InAlN2 (space group R3m) was studied in DFT-PBE, where its calculated band-gap energy equals 0.50 eV. In the lab, Al0.5In0.5N (alloy, wurtzite, P63mc) shows an optical gap of 2.56 eV (film, sputtered on sapphire, degenerate n-type 10^20-10^21 cm-3, Burstein-Moss shifted).

MgZn3S2Te2 (space group P3m1) was studied in PBE0, where its calculated band-gap energy equals 2.11 eV.

MnPtF6 (space group R-3) was studied in r²SCAN+rVV10 (remark: not the ground state), where its calculated band-gap energy equals 0.93 eV.

Al4P3Sb (space group R3m) was studied in DFT-PBE (remark: doubtful: so small a gap may close between the k-points), where its calculated band-gap energy equals 0.08 eV.

ScInAlN3 (space group Cm) was studied in PBE0, where its calculated band-gap energy equals 3.86 eV.

B2Nb2SO7 (space group Cm) was studied in GW (G₀W₀@PBE), where its calculated band-gap energy equals 2.21 eV.

Within HSE06@PBE, Mg7PbSe6Te2 (space group Amm2) (uniaxial [001] strain of -2.4%) is found to have a calculated band-gap energy of 2.39 eV.

MnTe (manganese telluride) (space group P63/mmc) (at 4 gigapascals) was studied in WC, where its calculated band-gap energy equals 0.00 eV. Experimentally, MnTe (hexagonal, P63/mmc) at ambient pressure has an optical gap of 1.35 eV (80 K, optical absorption).

alumotantite (aluminum tantalate) was studied in HSE06@PBE (remark: doubtful: the k-points may have missed a band edge, or a crossing of bands), where its calculated band-gap energy equals 5.22 eV.

AgAl3 (space group Cmmm) (+1.6% uniaxial strain along [010]) was studied in DFT-PBEsol, where its calculated band-gap energy equals 0.00 eV.

Within HSE06@PBE, Zn2SnSiO6 (space group R3) (-1.2% biaxial strain in the (0001) plane) is found to have a calculated band-gap energy of 4.39 eV.

WSiC2 (space group Cm) (uniaxial [100] strain of -0.5%) was studied in DFT-r2SCAN, where its calculated band-gap energy equals 0.00 eV.

Within DFT-PBE, TaV2MoO6 (space group R3) (uniaxial [0001] strain of +1%) is found to have a calculated band-gap energy of 0.00 eV.

Sr2Ti2Sb2OF2 (space group I4/mmm) (+1% biaxial strain in the (001) plane) was studied in rev-vdW-DF2+U, where its calculated band-gap energy equals 0.00 eV.

MgNb2O6 (space group P-421m) (+2.25% uniaxial strain along [110]) was studied in DFT-r2SCAN, where its calculated band-gap energy equals 2.90 eV. Experiment gives unstrained MgNb2O6 (Pbcn) an optical gap of 4.2 eV (single crystal, 15 K, optical absorption edge).

V5B2Si T2 phase ((100) in-plane biaxial strain of +1.6%) was studied in DFT-r2SCAN, where its calculated band-gap energy equals 0.00 eV.